Compound, Space group, System, Method, Remark, Result, measured
Rh₉W₂Zn, "P4/mmm, no. 123", "cobalt on the rhodium site (site 4 of 4), 11.1% Co-doped", r2SCAN+SOC, -, electronic density of states near the Fermi level (within about 0.4 eV) 0.783 states/eV per atom, -
In₃Mg₅Sr₂, "P4̄m2, no. 115", "neutral antisite indium on the magnesium sublattice (site 4 of 4), 30-atom simulation cell", HSE06 hybrid DFT, -, electronic density of states near the Fermi level (within about 0.4 eV) 0.378 states/eV per atom, -
VPd2NiGe2, P-4m2, -, HSE06 hybrid DFT, -, electronic density of states near the Fermi level (within about 0.4 eV) 0.376 states/eV per atom; spin polarization near the Fermi level -19.77 %; maximum spin magnetic moment on a single atom 2.299 μB, -
rhombohedral Sb, -, "copper substitutional, sublattice concentration 1/32", DFT (PBEsol), -, electronic density of states near the Fermi level (within about 0.4 eV) 0.351 states/eV per atom, -
GePd₇, "Fm3̄m, no. 225", "tin on the germanium site, sublattice concentration 1/4", TPSS, -, electronic density of states near the Fermi level (within about 0.4 eV) 1.129 states/eV per atom, -
GeZr₂, "P6̄2m, no. 189", -, DFT (PBEsol), -, electronic density of states near the Fermi level (within about 0.4 eV) 0.742 states/eV per atom, -
Ag12InAl3, P4/mmm, "neutral Ag vacancy (site 2 of 5), 32-atom cell", AM05, doubtful, electronic density of states near the Fermi level (within about 0.4 eV) 0.335 states/eV per atom, -
Al₆CoNi, "P6̄m2, no. 187", -, vdW-DF, -, electronic density of states near the Fermi level (within about 0.4 eV) 0.344 states/eV per atom, -
MgV2O4, I41/amd, -, DFT (PBEsol), not the ground state, electronic density of states near the Fermi level (within about 0.4 eV) 0.649 states/eV per atom; spin polarization near the Fermi level 72.26 %; maximum spin magnetic moment on a single atom 1.495 μB, "ordered moment = 0.7 μB (for V, neutron diffraction)"
Cu₅Pd₄, "Immm, no. 71", "neutral antisite copper on the palladium sublattice, 27-atom simulation cell", rev-vdW-DF2, -, electronic density of states near the Fermi level (within about 0.4 eV) 0.492 states/eV per atom, -
MoIr5Al4, P4/mmm, -, HSE06 hybrid DFT, doubtful, electronic density of states near the Fermi level (within about 0.4 eV) 0.176 states/eV per atom, -
Al₃Ni₂V, "P4/mmm, no. 123", "neutral vacant aluminum site (13-fold site), 24-atom simulation cell", r2SCAN meta-GGA, -, electronic density of states near the Fermi level (within about 0.4 eV) 0.588 states/eV per atom, -